rhombohedral Bi<sub>3</sub>O<sub>7</sub>As (space group R3m, no. 160), Pb-for-Bi substitution (Pb<sub>Bi</sub>) by the study of a defect (r²SCAN, against HSE06's band edges) → defect's formation energy in mid-gap, under the growth that favours it 1.02 eV
monoclinic Ni<sub>8</sub>Co<sub>2</sub>Ge (space group C2/m, no. 12) by r²SCAN → net moment 0.75 μB/atom
tetragonal WTiC<sub>2</sub> (space group P4/mmm, no. 123) by r²SCAN → shear modulus 228 GPa, Young's modulus 557 GPa
calcite CaCO<sub>3</sub> (space group R-3c, no. 167) by HSE → calculated band gap 7.16 eV
YRh2B2 (space group Fddd) by r²SCAN → net moment 0.00 μB/atom
hexagonal Be<sub>2</sub>Hf<sub>5</sub>C<sub>4</sub> (space group P6<sub>3</sub>/mmc, no. 194) by r²SCAN → net moment 0.00 μB/atom
GaAl2As3 (space group Cc) by r²SCAN → net moment 0.00 μB/atom
TiVRe10N6 (space group P-6m2) by r²SCAN → calculated band gap 0.00 eV
tetragonal IrCa (space group I4<sub>1</sub>/amd, no. 141), neutral Ca vacancy defect (Vac<sub>Ca</sub>), Ca-rich by r²SCAN → defect formation energy 3.64 eV
tetragonal ZnP<sub>2</sub> (space group P4<sub>1</sub>2<sub>1</sub>2, no. 92) by r²SCAN → volume 19.7 Å³/atom; vs lab value: volume = 19.82 Å³/atom (diffraction)
Cs4ZnSe3 (space group P2_13) by G0W0 with spin-orbit coupling → calculated band gap 3.96 eV
tetragonal Cd<sub>8</sub>Ni<sub>9</sub>Mn<sub>4</sub> (space group P4/m, no. 83) by r²SCAN → net moment 0.93 μB/atom
tetragonal ThPt<sub>2</sub>O<sub>4</sub> (space group I4<sub>1</sub>/a, no. 88) by r²SCAN → calculated band gap 0.80 eV
In2Ge2TeSe (space group R3m) by r²SCAN+rVV10 → density 5.51 g/cm³, energy above competing phases 29 meV/atom, cohesive energy 3.43 eV/atom
orthorhombic RhNiGe<sub>2</sub>(101) surface (space group Pmn2<sub>1</sub>, no. 31), slab: large by the study of adsorption in BEEF-vdW (on RPBE's structures) → spread of the adsorption energy of C over BEEF-vdW's ensemble 0.32 eV, spread of the adsorption energy of CH3 over BEEF-vdW's ensemble 0.10 eV, spread of the adsorption energy of C less that of CH3 over BEEF-vdW's ensemble 0.28 eV
monoclinic Zn<sub>2</sub>MgTe<sub>3</sub> (space group Cc, no. 9) by HSEsol → net moment 0.00 μB/atom
rhombohedral Nb<sub>5</sub>S<sub>8</sub>F<sub>2</sub> (space group R3m, no. 160) by r²SCAN+rVV10 → shear modulus 23 GPa, Young's modulus 58 GPa
orthorhombic AlPrO<sub>3</sub> (space group Pbcm, no. 57) by r²SCAN → volume 12.5 Å³/atom; vs lab value: AlPrO3 (R-3c): volume = 10.78 Å³/atom (diffraction)
orthorhombic VTaO<sub>5</sub> (space group Pnma, no. 62) by r²SCAN → net moment 0.00 μB/atom
monoclinic Bi<sub>7</sub>Cu<sub>8</sub>AuP<sub>16</sub>Se<sub>48</sub> (space group C2, no. 5) by HSE06+D3 → calculated band gap 0.84 eV
orthorhombic CuGeO3 (space group Pmma) by r²SCAN → density 5.03 g/cm³, energy above competing phases 36 meV/atom, cohesive energy 4.62 eV/atom; vs lab value: density = 5.1 g/cm³ (300 K)
tetragonal Ir<sub>2</sub>ScBa<sub>2</sub>O<sub>2</sub> (space group I4/mmm, no. 139) by r²SCAN → net moment 0.00 μB/atom
half-Heusler MgLiSb (space group F-43m, no. 216) by r²SCAN+rVV10 → volume 24.1 Å³/atom
ZrRuTe (space group Pnma), (210) surface by r²SCAN → surface energy 1.08 J/m2